DFT results

Q: What does r2SCAN+rVV10 give for LiNiCuSn (F-43m)?
A: The bulk modulus is 110 GPa.

Q: What does DFT-r2SCAN give for Ni5Ir2Al5Si3 (R3m)?
A: The magnetic moment is 0.00 μB per atom.

Q: What does the study of adsorption in HSE06+D4 (starting from r2SCAN+rVV10's structures) give for a CsRb2VSe3S(010) slab (Pnma)?
A: The adsorption energy of H by HSE06+D4 is 0.14 eV.

Task: estimate the DFT-r2SCAN result for AgNb2O6 (Pbcn).
Answer: magnetic moment 0.00 μB per atom

When AgGaO2 (Pna21) is measured, the band gap is 2.2 eV (powder) and the band gap is 2.18 eV (β, cristobalite structure).
Task: estimate the DFT-HSE06 result for AgGaO2 (Pna2_1).
Answer: calculated least direct gap 1.94 eV and calculated band gap with spin-orbit coupling 1.78 eV

Task: estimate the DFT-r2SCAN result for Ti11GeSi4 (I422).
Answer: volume 15.7 Å³ per atom

Q: What does DFT-HSE06 give for Rh2(TeO3)3 (P6_3/m)?
A: The calculated band gap is 3.34 eV.

Task: estimate the r2SCAN+rVV10 result for CsPt2GaSe6 (P2/m).
Answer: shear modulus 9 GPa and Young's modulus 25 GPa